Computed values

crystal	space group	case	method	remark	result	measured
Y$_{5}$AgSe$_{8}$	I-4, #82	strained +1.12% in shear between [001] and [100]	DFT-PBEsol	-	E$_{onset}$ (α = 10 μm⁻¹) 1.990 eV; reflectance (589 nm) 39.60 %; refractive index at a wavelength of 589 nm 4.296; imaginary refractive index (589 nm) 0.635; refractive index at a wavelength of 193 nm 1.778; imaginary refractive index (193 nm) 2.253	-
FeNbF$_{6}$	Fm-3m, #225	under 4.5 GPa	rVV10	-	calculated VBM–CBM gap 0.00 eV	-
Zr$_{4}$MoN$_{4}$	I4/m, #87	+0.75% biaxial strain parallel to (001)	DFT-r2SCAN	-	density of states N(E) averaged over approximately E$_{F}$ ± 0.2 eV 0.222 states/eV per atom; E$_{strained}$ − E$_{unstrained}$ 2.462 meV per atom; half-trace of the in-plane stress tensor (compression negative) 4.232 GPa	-
C$_{18}$H$_{8}$N$_{4}$O$_{2}$	P2$_{1}$/c, #14	-	DSH	-	calculated lowest direct bandgap 3.336 eV	-
AgNaAl$_{2}$Te$_{4}$	I-4, #82	-	AM05	-	mean atomic volume 32.5 A^3/atom	-
YRu	Pm-3m	-	WC	-	formation energy per atom -0.26 eV per atom	-
TeAsBr	P3m1, #156	keeping the TeAsI lattice	r2SCAN+D3(BJ)	-	directionally averaged hole effective mass (harmonic mean) 0.923 m₀	-
Cu2GaFeO4	P-6m2	+2.25% shear strain between [1-100] and [0001]	DFT-HSE06	-	calculated VBM–CBM gap 1.77 eV	CuGa0.5Fe0.5O2 (alloy, delafossite, R-3m): optical gap = 3.4 eV (film, direct)
Cs$_{2}$YScTe$_{4}$	P-3m1, #164	-	DFT-r2SCAN	-	electron band mass 0.66 m₀	-
Ca$_{3}$LuNP$_{2}$	Immm, #71	-	HSEsol	-	calculated VBM–CBM gap 1.09 eV	-
Pu$_{3}$Sn	P4mm, #99	+1% biaxial strain parallel to (100)	DFT-PBEsol	-	lattice parameter c 4.618 angstrom; ρ$_{calc}$ 14.88 g/cm³; average distance from each atom to its closest neighbor 3.178 angstrom; minimum distance from Pu to its nearest neighbors 3.156 angstrom; d$_{max}$ from Pu to its first coordination shell 3.309 angstrom; strain along the (100) plane normal -0.975 %	-
Pr2GeBr2	P-3m1	-	rev-vdW-DF2	-	formation energy per atom -1.57 eV per atom	-
cubic strontium cobalt tantalum oxide (Sr2CoTaO6)	#225	-	CHGNet 0.3.0 (machine-learned potential)	-	mean atomic volume 12.8 A^3/atom	-
C$_{6}$H$_{6}$INO	P2$_{1}$, #4	-	rVV10	doubtful	cell length a 4.089 angstrom	-
Ba$_{2}$GaAgO$_{4}$	P4/mmm, #123	keeping the Ba$_{2}$ScAgO$_{4}$ lattice	HSEsol	-	calculated VBM–CBM gap 2.16 eV	-
Li$_{2}$CdSTe	P3m1, #156	-	DFT-r2SCAN	-	calculated lowest direct bandgap 2.126 eV	-
MnPt$_{5}$Sb	P4/mmm, #123	-	DFT (LDA)	-	mean atomic volume 16.1 A^3/atom	-
LaSc3O6	R-3	-	DFT-PBEsol	doubtful	directionally averaged hole effective mass (harmonic mean) 2.095 m₀	-
rutile germanium dioxide	-	-	DFT-r2SCAN	-	mean atomic volume 9.3 A^3/atom	volume = 9.21 Å³/atom (diffraction)
rhombohedral ordered CdS0.2Se0.2Te0.6	R3m, No. 160	-	PET-MAD-S 1.6 (machine-learned potential)	-	wavenumber of the lowest-lying optical phonon at the Brillouin zone centre (negative if imaginary) 20.52 cm-1	-
Sr4Al5Sn	Amm2	on the lattice of Sr4Al5Ga	DFT-HSE06	-	density of states N(E) averaged over approximately E$_{F}$ ± 0.2 eV 0.323 states/eV per atom	-
PbHfSiO$_{5}$	C2/c, #15	-1.5% biaxial strain parallel to (100)	DFT-HSE06	-	calculated lowest direct bandgap 4.857 eV; directionally averaged hole effective mass (harmonic mean) 1.016 m₀	-
Mg$_{3}$Y$_{3}$Au$_{2}$Cu	P-62m, #189	-	DFT-PBEsol	-	mean atomic volume 21.6 A^3/atom	-
CuAg	Pmma, #51	-	r2SCAN-L	-	reflectance (589 nm) 72.90 %; refractive index at a wavelength of 589 nm 1.044; imaginary refractive index (589 nm) 3.351; refractive index at a wavelength of 193 nm 1.003; imaginary refractive index (193 nm) 1.284	-
RbNa2Bi	Cmcm	-	MACE-MPA-0 (machine-learned potential)	-	G$_{H}$ 5.80 GPa; E$_{Hill}$ 14.45 GPa; relative energy E$_{rel}$ (reference: Fm-3m structure) -2.86 meV per atom; isotropic Poisson ratio (VRH) 0.246; aggregate compressional wave velocity V$_{P}$ 2.272 km/s; transverse elastic wave velocity in the polycrystal 1.318 km/s	-
WCu	Pmma, #51	keeping the WIr lattice	vdW-DF3-opt1	-	density of states N(E) averaged over approximately E$_{F}$ ± 0.2 eV 0.664 states/eV per atom; Fermi velocity averaged over the Fermi surface 4.415 10⁵ m/s	-
C$_{6}$F$_{8}$O$_{4}$	P-1, #2	under 3 GPa	BEEF-vdW	-	calculated VBM–CBM gap 3.14 eV	-
RuNi$_{6}$Pd$_{2}$	Immm, #71	-	PET-OMat-S (machine-learned potential)	without LO-TO splitting	maximum zone-center phonon frequency (no LO-TO splitting) 245 cm-1	-
NaInS$_{2}$	I-42d, #122	-	DFT-HSE06	-	calculated lowest direct bandgap 3.078 eV	-
La$_{2}$N$_{3}$	P-3m1, #164	-	DFT-r2SCAN	without LO-TO splitting	maximum zone-center phonon frequency (no LO-TO splitting) 368 cm-1	-
Ta2WS2Se4	P3m1	-	r2SCAN+rVV10	-	formation energy per atom -0.87 eV per atom	-
KTlAu$_{2}$I$_{4}$	I222, #23	-	DFT-HSE06	-	calculated VBM–CBM gap 3.53 eV	-